CuSbBr4 (P2/m), at 4 GPa | LDA | longest distance from Cu to its first shell of neighbours 2.522 Å | change in volume -8.254 %
BTaC2 (P3m1) | GGA-PBEsol | volume 10 Å³ per atom
HfTiN2 (P4/mmm), -1.5% biaxial strain in the (001) plane | LAK | volume 11 Å³ per atom
cassiterite (SnO₂), (001)-plane biaxial strain: -2% | SevenNet-l3i5 (machine-learned potential) | energy relative to the unstrained cell 8.575 meV/atom | mean in-plane stress, positive in tension -5.577 GPa
Rb₂CsScF₆ (I4/m), (110)-plane biaxial strain: -1.2% | GGA-PBEsol | energy relative to the unstrained cell 1.660 meV/atom | mean in-plane stress, positive in tension -0.867 GPa
alpha-Mg₃Bi₂ | PET-OMat-S+D3(BJ) (machine-learned potential) | bulk modulus 45 GPa; vs measured: bulk modulus 38.4 GPa (resonant ultrasound spectroscopy)
VSeO4 (P21/c) | PBE+U | largest spin moment on one atom 1.070 μB
TaW2CuAl7 (Cm) | GGA-PBE | volume 15 Å³ per atom